Computed values

chromium(III) fluoride (space group R-3c), neutral interstitial Cr (Cr_i), periodic cell with 32 atoms; GGA-PBEsol (remark: doubtful); largest on-site spin moment 3.686 Bohr magnetons
MnFeCoSi (space group F-43m), neutral Mn-on-Co antisite, 32-atom cell, from the pure elements; PET-OMat-S (machine-learned potential); formation enthalpy 0.18 eV
lanthanum aluminum gallium oxide LaAl2GaO6 (space group R3); MACE-MPA-0 (machine-learned potential); average volume per atom 10.7 Å^3/atom
Sn3Si15Ge17Sb (space group R3m); GGA-PBE; calculated ε(lowest unoccupied) − ε(highest occupied) 0.000 eV
wurtzite beryllium oxide(10-10) surface, slab thickness = 9.3 Å; GGA-PBEsol; average nearest-neighbor distance 1.586 Å; geometric slab thickness excluding atomic radii 7.703 Å; minimum nearest-neighbour distance 1.501 Å
titanium molybdenum nitride TiMoN2 (space group P63/mmc), (11-20) slab, slab thickness = 5.7 Å; r²SCAN; work function Φ 3.50 eV
Sn2Ge2H, atomically thin sheet; GGA-PBE; electron affinity χ 4.47 eV
HgZn5Se6 (space group Pm); r²SCAN; lattice parameter along the a axis 7.047 Å; b-axis lattice constant 4.058 Å; lattice parameter c 9.975 Å
TiZr intermetallic (space group Pmmn), (100) slab, slab thickness = 9.2 Å; GGA-PBEsol; surface energy 1.80 J m-2
Hf3Ti3C2N4 (space group Cm), Zr substituting for Ti (next to 1 C and 5 N), 1 in 9; SevenNet-0 (machine-learned potential); substitutional energy 0.33 eV
silicon (space group P-1), substitutional B atom (B_Si) (site 2 of 4), on 1 of 32 sublattice sites; GGA-PBE; substitutional energy 1.12 eV
gallium selenide (space group C2/m); rev-vdW-DF2; calculated bandgap energy 0.51 eV; vs measured: GaSe (P-6m2): band gap = 2.0 eV (300 K)